At the HSE06 hybrid DFT level, Fe2GeO4 (space group Fd-3m) shows a spin contribution to the Fe magnetic moment of 3.49 μB. Experimentally, it has an ordered moment of 4.05 μB (for Fe, 1.8 K, neutron powder diffraction).
According to vdW-DF3-opt2, Fe2Mo3O8 (space group P63mc) has a spin contribution to the Fe magnetic moment of 3.26 μB and a spin contribution to the Mo magnetic moment of 0.06 μB. Measurements on Fe2Mo3O8 (P63mc) find an ordered moment of 4.6 μB (for Fe, 4.2 K, neutron powder diffraction).
According to PBE0, Fe3Al2Si3O12 (space group Ia-3d) has a spin contribution to the Fe magnetic moment of 3.58 μB.
According to optB86b-vdW, rutile FeF2 (space group P42/mnm) has a spin contribution to the Fe magnetic moment of 3.30 μB. Experiment gives FeF2 (P42/mnm) an ordered moment of 4 μB (for Fe, 23 K).
At the DFT-LDA level, andradite (Ca3Fe2Si3O12) shows a spin contribution to the Fe magnetic moment of 3.74 μB.
According to r2SCAN+rVV10, neodymium ferrite (NdFeO3) (space group Pnma) (remark: 4f moments left out) has a spin contribution to the Fe magnetic moment of 3.79 μB. In experiments on it, the ordered moment is 4.57 μB (orthorhombic perovskite, powder, for Fe, neutron diffraction).
At the r2SCAN+D3 level, Fe2MnGa (space group Fm-3m) shows a spin contribution to the Fe magnetic moment of 2.57 μB and a spin contribution to the Mn magnetic moment of 3.44 μB.
According to HSE06 hybrid DFT, CuAl2-type iron hemiboride has a spin contribution to the Fe magnetic moment of 2.92 μB. As measured, Fe2B (I4/mcm) has an ordered moment of 1.9 μB (tetragonal CuAl2-type, for Fe).
According to r2SCAN0, bcc Fe (space group Im-3m) has a spin contribution to the Fe magnetic moment of 3.17 μB. When it is measured, the ordered moment is 2.175 μB (α, for Fe, 300 K, spin moment).
At the vdW-DF3-opt2 level, cohenite (triiron carbide) shows a spin contribution to the Fe magnetic moment of 1.79 μB.
According to r2SCAN+D3, epsilon-iron monosilicide has a spin contribution to the Fe magnetic moment of 0.00 μB.
At the DFT-LDA level, hematite (iron sesquioxide) shows a spin contribution to the Fe magnetic moment of 0.94 μB. In experiments on it, the ordered moment is 5 μB (α, corundum, for Fe).
At the DFT (PBEsol) level, gillespite I (BaFeSi4O10) shows a spin contribution to the Fe magnetic moment of 3.30 μB.
According to BLYP, orthoferrite samarium ferrite (space group Pnma) (remark: 4f moments left out) has a spin contribution to the Fe magnetic moment of 3.55 μB. In the lab, it shows an ordered moment of 3.692 μB (single crystal, for Fe, single-crystal neutron diffraction at 300 K).
According to r2SCAN+rVV10, Fe2BP3O12 (space group P63/m) has a spin contribution to the Fe magnetic moment of 3.92 μB.
At the r2SCANh level, L12 FePd3 (space group Pm-3m) shows a spin contribution to the Fe magnetic moment of 3.75 μB and a spin contribution to the Pd magnetic moment of 0.37 μB. In the lab, it shows an ordered moment of 2.73 μB (ordered AuCu3 type, for Fe) and an ordered moment of 0.42 μB (ordered, for Pd).